Computed values

Formula & Space group & Functional & Remark & Result & expt. \\
\hline
AlInCu$_{2}$SeS$_{3}$(100) surface & No. 1 & r2SCAN meta-GGA & - & γ$_{surf}$ 0.5 J/m^2 & - \\
MgNb2O6 & P42/mnm & HSE06 hybrid DFT & - & ΔE$_{f}$ -2.8 eV per atom & MgNb2O6 (Pbcn): formation enthalpy -2576 kJ/mol (powder, DSC heat of reaction of MgO with Nb2O5) \\
NiPr$_{2}$BaO$_{5}$ & No. 71 & r²SCAN+U+rVV10 & 4f moments left out & largest atomic magnetic moment 1.62 μB; saturation magnetization 0.00 T; min(E$_{non}$-FM) − E$_{FM}$ -52 meV per magnetic atom & - \\
GdFe4B & P6/mmm & r2SCAN meta-GGA & - & ΔE$_{f}$ -0.2 eV per atom & - \\
Ag$_{2}$BaRbTe$_{4}$ & No. 107 & r2SCAN meta-GGA & - & ΔE$_{f}$ -0.9 eV per atom & - \\
HgAu$_{2}$Mg$_{3}$ & No. 123 & r2SCAN meta-GGA & - & D$_{calc}$ 10.00 g/cc; E$_{compound}$ − E$_{competing}$ phases -2 meV per atom; cohesive energy per atom 2.56 eV per atom; N(E$_{F}$) 0.26 per eV per atom & - \\
Mn$_{3}$Li$_{2}$I$_{8}$ & No. 166 & r²SCAN+rVV10 & - & ΔE$_{f}$ -1.0 eV per atom & - \\
ZnPt$_{8}$Pd$_{2}$ & No. 12 & RPBE & - & H adsorption energy (RPBE) -0.43 eV & - \\
Co$_{3}$Pa & No. 221 & r2SCAN meta-GGA & - & ΔE$_{f}$ -0.1 eV per atom & - \\
Sc$_{2}$Ge(101) surface & No. 62 & r²SCAN+rVV10 & - & γ$_{surf}$ 1.5 J/m^2 & - \\
Na$_{4}$Ge$_{2}$Te$_{5}$(011) surface & No. 2 & r²SCAN+rVV10 & - & γ$_{surf}$ 0.3 J/m^2 & - \\
Ga$_{2}$CaP$_{2}$(10-11) surface & No. 194 & r2SCAN meta-GGA & may be polar & γ$_{surf}$ 0.9 J/m^2 & - \\